DFT results

crystal & symmetry & system & functional & remark & result & experiment \\
\hline
Ca2Au2AsSb & P3m1, trigonal & biaxially strained by +3% in the (0001) plane & r²SCAN & doubtful & strain energy per atom 25.06 meV atom⁻¹ & - \\
BeHgPbSe4 & Ama2, orthorhombic & - & TM & - & electronic density of states near the Fermi level (within about 0.4 eV) 0.344 states/eV per atom & - \\
Ni2CuAl4 & R-3m, rhombohedral & - & r²SCAN & - & atomic volume 14.8 Å³ per atom & - \\
MnGeS4 & C2/m, monoclinic & - & PBEsol+SOC & - & electronic density of states near the Fermi level (within about 0.2 eV) 0.277 states/eV per atom; largest local spin magnetic moment μ_spin 2.790 μB; maximum absolute local orbital moment 0.003 μB & - \\
RbPaF6 & Cmme, orthorhombic & external pressure of 5 GPa & r2SCAN+D3(BJ) & - & lattice parameter a 7.688 Å; b lattice parameter 9.723 Å; c 6.618 Å; density 5.780 g/cm^3; mean distance to the closest neighbouring atom 2.227 Å; min. F–1NN distance 2.100 Å & RbPaF6 (Cmme): a = 8.048, b = 12.025, c = 5.861 Å (diffraction, on the paper's own axes) \\
TiAg2Al & P4/mmm, tetragonal & - & GGA-PBEsol & - & K0 120 GPa & - \\
Mo2As2P & Cm & - & MACE-MPA-0 (machine-learned potential) & - & polycrystalline shear wave velocity 2.845 km/s; Debye temperature from elastic wave velocities 371.5 K & - \\
Cd3GeO & Pm-3m, cubic & - & r²SCAN & - & formation enthalpy -0.11 eV per atom & - \\
C18H4F4N4Se4 & P-1, triclinic & cell parameters taken from C18H4F4N4S4 & HSE06+D3 & - & theoretical bandgap 1.99 eV & - \\
Sr2PtGe & R3m, rhombohedral & - & optB88-vdW & doubtful & ⟨vF⟩ 3.037 10⁵ m/s & - \\
MgZn2O3 & P-3m1 & - & DFT-LDA & - & theoretical bandgap 1.60 eV & MgZn2O3 (alloy, P63mc): band gap = 3.99 eV (film, optical transmission) \\
CdMnOS & Pmmn, orthorhombic & AFM ↑↓↑↓ & GGA-PBEsol & - & mean distance to the closest neighbouring atom 2.293 Å & - \\